First-principles data

Calculations on orthorhombic TaNi3 (-1.2% uniaxial strain along [010]) with PBE yield a largest Ni–ligand distance in the first coordination shell of 2.700 Å and a mean ε_trans of 0.330 %. Calculations on SnSO4 (Pnma) with r²SCAN+rVV10 yield a calculated VBM–CBM gap of 4.47 eV. With PBE+D3(BJ), we obtain for TaNbO2S2 (Cm) (+2.4% biaxial strain in the (100) plane) a lattice parameter a of 11.21 Å, a unit-cell edge length b of 3.242 Å, a unit-cell parameter c of 5.423 Å, a density of 6.235 g/cc, an average nearest-neighbour interatomic distance of 2.206 Å and a shortest Ta–neighbor distance in the first coordination shell of 2.047 Å. Calculations on In4AlSb5 (R3m) with PBEsol yield a mean atomic volume of 33.5 Å^3/atom. With revTPSS, we obtain for Ti3Co3GeSi2 (P-6) (+2.4% uniaxial strain along [1-100]) an electronic DOS in a window of about ±0.2 eV centered on the Fermi energy of 0.802 states/eV per atom. Calculations on LaScBr4Cl2 (Pm) with LDA yield a calculated Eg^dir of 2.247 eV. With r2SCAN, we obtain for B2 CoFe a total magnetic moment per atom of 2.44 μB per atom. In experiments on it, the saturation moment per atom is 2.42 μB (magnetization). Calculations on In2AlGaN4 (P3m1) (-0.8% uniaxial strain along [11-20]) with PBEsol yield a lattice parameter a of 3.331 Å, a unit-cell parameter c of 10.97 Å, a density of 6.059 g/cc, an average nearest-neighbour interatomic distance of 1.970 Å, a shortest Al–neighbor distance in the first coordination shell of 1.866 Å and a largest Al–ligand distance in the first coordination shell of 1.998 Å.